DFT results

Crystal; Symmetry; Theory; Remark; Result; experimental value
Be2C (diberyllium carbide); #225; DFT-HSE06; -; calculated smallest direct band-gap energy Eg,dir 5.14 eV; -
Nd2Te4O11; #15; DFT-HSE06; 4f levels left out; calculated smallest direct band-gap energy Eg,dir 4.92 eV; -
Na3GaS3; #14; DFT-HSE06; -; "calculated smallest direct band-gap energy Eg,dir 4.04 eV; calculated electronic band gap Eg with SOC included 3.98 eV"; -
InGaTe3; #9; DFT-r2SCAN; -; calculated smallest direct band-gap energy Eg,dir 1.06 eV; -
GeSb12O20; #197; DFT-HSE06; -; "calculated smallest direct band-gap energy Eg,dir 3.76 eV; calculated electronic band gap Eg with SOC included 3.30 eV"; -
Ba3SiO; #62; DFT-HSE06; -; calculated smallest direct band-gap energy Eg,dir 0.67 eV; -
LaP2; Cc; DFT-HSE06; -; calculated smallest direct band-gap energy Eg,dir 1.31 eV; -
Bi14WO24; P1; DFT-HSE06; -; "calculated smallest direct band-gap energy Eg,dir 4.05 eV; ρ_calc 8.49 g/cm3; ΔE vs. competing phases -1 meV per atom"; -
BaAgBiSe3; Cmcm; DFT-HSE06; -; "calculated smallest direct band-gap energy Eg,dir 2.03 eV; ρ_calc 6.83 g/cm3; ΔE vs. competing phases 6 meV per atom"; -
BiSiTe3; #162; DFT-HSE06; -; "calculated smallest direct band-gap energy Eg,dir 1.26 eV; calculated electronic band gap Eg with SOC included 0.35 eV"; BiSiTe3 (R-3): band gap 0.25 eV (infrared absorption edge)
ordered Cd0.75Zn0.25Se; #121; DFT-HSE06; -; calculated smallest direct band-gap energy Eg,dir 1.69 eV; -
tetragonal zirconium(IV) oxide; -; PBE0; -; "calculated smallest direct band-gap energy Eg,dir 6.59 eV; calculated electronic band gap Eg with SOC included 6.50 eV; ρ_calc 6.11 g/cm3; ΔE vs. competing phases 32 meV per atom"; "band gap 5.78 eV (tetragonal, direct), density 6.09 g/cm³ (tetragonal, ceramic, Y2O3-stabilised); ZrO2 (tetragonal, P42/nmc): smallest direct gap 5.87 eV (film, nanostructure, 5 nm layers in Al2O3 nanolaminate, Al2O3 absorption subtracted, optical transmission and reflection)"
BeSiAsP; Cc; DFT-HSE06; -; calculated smallest direct band-gap energy Eg,dir 1.69 eV; -
LaZnSbO; #129; DFT-HSE06; -; "calculated smallest direct band-gap energy Eg,dir 0.59 eV; calculated electronic band gap Eg with SOC included 0.35 eV"; -
NaSrInWO6; #216; DFT-HSE06; -; "calculated smallest direct band-gap energy Eg,dir 4.72 eV; calculated electronic band gap Eg with SOC included 4.64 eV; ρ_calc 6.46 g/cm3; ΔE vs. competing phases 83 meV per atom"; -
GaGeO3; #162; DFT-HSE06; -; "calculated smallest direct band-gap energy Eg,dir 4.03 eV; calculated electronic band gap Eg with SOC included 3.93 eV"; -
ordered In0.25Al0.75Sb; #215; HSEsol; -; "calculated smallest direct band-gap energy Eg,dir 1.47 eV; calculated electronic band gap Eg with SOC included 1.23 eV; ρ_calc 4.73 g/cm3; ΔE vs. competing phases 6 meV per atom"; -
wolframite-type zinc molybdenum oxide; -; DFT-HSE06; -; calculated smallest direct band-gap energy Eg,dir 3.53 eV; band gap 3.22 eV (wolframite)
MgCd2S3; Cmc21; DFT-HSE06; -; calculated smallest direct band-gap energy Eg,dir 2.94 eV; -
ZnBeTe2; #122; DFT-HSE06; -; "calculated smallest direct band-gap energy Eg,dir 2.86 eV; calculated electronic band gap Eg with SOC included 2.49 eV"; -
Cu2In2Se3S; C2; DFT-HSE06; -; calculated smallest direct band-gap energy Eg,dir 0.88 eV; CuInS0.5Se1.5 (alloy, I-42d): band gap 1.0 eV (film, spray pyrolysis)
LiGeSbTe3; P3m1; DFT-HSE06; -; calculated smallest direct band-gap energy Eg,dir 1.25 eV; -
Ag2InGaO4; #166; DFT-HSE06; -; calculated smallest direct band-gap energy Eg,dir 2.74 eV; -
Hg2CdTe2S; #36; HSE06+D3; -; "calculated smallest direct band-gap energy Eg,dir 0.75 eV; ρ_calc 7.33 g/cm3; ΔE vs. competing phases 54 meV per atom"; -